PBE0@PBE predicts that SiGeO4 [P-4m2] has a calculated band gap of 5.5 eV. PBE0@PBE gives the (110) surface of SrCO3 [Pnma] (5.6 Å film) a calculated band gap of 6.0 eV. HSE06@PBE gives a two-dimensional (2D) nanosheet of monoclinic ZrHf2S6 [C2/m, monoclinic] (1 layer) a calculated band gap of 2.1 eV. mBJ gives Ga3B3As5N [P31m] a calculated band gap of 1.7 eV. PBE gives the (010) surface of monoclinic ZrO2 [P21/c] (10.4 Å film) a calculated band gap of 1.9 eV. Experimentally, bulk ZrO2 (P21/c) has a band gap of 5.5 eV. PBE gives InBeN [Cmce] a calculated band gap of 0.0 eV. HSE06@PBE predicts that monoclinic Sn2CdO3 [Cm, monoclinic] has a calculated band gap of 1.6 eV. PBE predicts that the orthorhombic ordered Mg0.5Zn0.5O (010) surface [Cmmm, orthorhombic] (15.4 Å film) has a calculated band gap of 0.0 eV. Experiment gives Mg0.5Zn0.5O (alloy) a band gap of 4.5 eV (film, metastable solid solution). LDA predicts that the W (111) surface (3.6 Å film) has a calculated band gap of 0.0 eV. As measured, bulk W (Im-3m) has a band gap of 0 eV (a metal, no gap). BLYP predicts that rhombohedral ordered PbSe0.5Te0.5 [R-3m, rhombohedral] has a calculated band gap of 0.9 eV. Measurements on PbSe0.5Te0.5 (alloy, Fm-3m) find a band gap of 0.3 eV (300 K, optical gap). r2SCAN gives a sheet of Janus PtSSe [P3m1] (1 layer) a calculated band gap of 1.8 eV. TPSS predicts that Hf4AlGe [I422] has a calculated band gap of 0.0 eV. optB86b-vdW gives a (110) film of CaAu2Cd (about 7 Å thick) a calculated band gap of 0.0 eV. HSE06@PBE predicts that trigonal MgBrI [P3m1, trigonal] has a calculated band gap of 4.2 eV. PBEsol gives the (010) surface of RuCuBC [Amm2] (5.3 Å film) a calculated band gap of 0.0 eV. r2SCAN predicts that tetragonal InRbTe2 [I4/mcm, tetragonal] has a calculated band gap of 1.5 eV. HSE06@PBE gives tetragonal ordered Cs0.5Rb0.5F [P4/mmm, tetragonal] a calculated band gap of 7.2 eV. PBEsol predicts that SrBaH4 [P4/mmm] has a calculated band gap of 0.5 eV. HSE06@PBE predicts that WMoO6 [Pm] has a calculated band gap of 3.0 eV. HSE06 predicts that tetragonal GaSc2N3 [I4/mmm, tetragonal] has a calculated band gap of 1.5 eV. WC gives the rhombohedral Tl6TeO6 (0001) surface [R-3, rhombohedral] (11.2 Å film) a calculated band gap of 1.7 eV. HSE06@PBE gives the trigonal Al2InP2As (11-20) surface [P3m1, trigonal] (8.0 Å film) a calculated band gap of 2.0 eV. HSE06@PBE gives cubic ordered Al0.25Ga0.75N [P-43m, cubic] a calculated band gap of 3.7 eV. As measured, Al0.25Ga0.75N (alloy, amorphous) has an optical gap of 4.1 eV (film, from transmission cutoff near 300 nm, UV-visible transmission). PBE0@PBE gives perovskite SnBaO3 a calculated band gap of 3.3 eV. In the lab, it shows a band gap of 2.95 eV (cubic perovskite, single crystal, optical transmission). r²SCAN+rVV10 gives monoclinic ordered MoSe0.5S1.5 [Cm, monoclinic] a calculated band gap of 0.8 eV. In the lab, MoSe0.5S1.5 (alloy, P63/mmc) shows an optical gap of 1.79 eV (1 layer, photoluminescence). HSE06@PBE predicts that a two-dimensional (2D) nanosheet of monoclinic WSSe [Cm, monoclinic] (1 layer) has a calculated band gap of 2.2 eV. Experiment gives WSSe (P3m1) an optical gap of 1.84 eV (film, 1 layer, photoluminescence band centre). PBE predicts that the rhombohedral ordered Hf0.5Zr0.5N (10-10) surface [R-3m, rhombohedral] (3.7 Å film) has a calculated band gap of 0.0 eV. HSE06@PBE predicts that monoclinic GaAlIn4P4As2 [Cm, monoclinic] has a calculated band gap of 1.1 eV. LDA gives the rhombohedral ordered PbS0.5Se0.5 (11-20) surface [R-3m, rhombohedral] (8.6 Å film) a calculated band gap of 1.2 eV. As measured, bulk PbS0.5Se0.5 (alloy, Fm-3m) has a band gap of 0.33 eV (300 K). PBEsol gives the orthorhombic NiFe4 (010) surface [Fmmm, orthorhombic] (7.8 Å film) a calculated band gap of 0.0 eV. PBEsol predicts that the tetragonal Ta2Si (101) surface [I4/mcm, tetragonal] (3.9 Å film) has a calculated band gap of 0.0 eV. In the lab, bulk Ta2Si (I4/mcm) shows a band gap of 0 eV (metallic, no gap). r2SCAN predicts that the trigonal GaInNSb (11-20) surface [P3m1, trigonal] (5.8 Å film) (remark: doubtful: the gap is so narrow that the bands may be crossed or inverted) has a calculated band gap of 0.1 eV.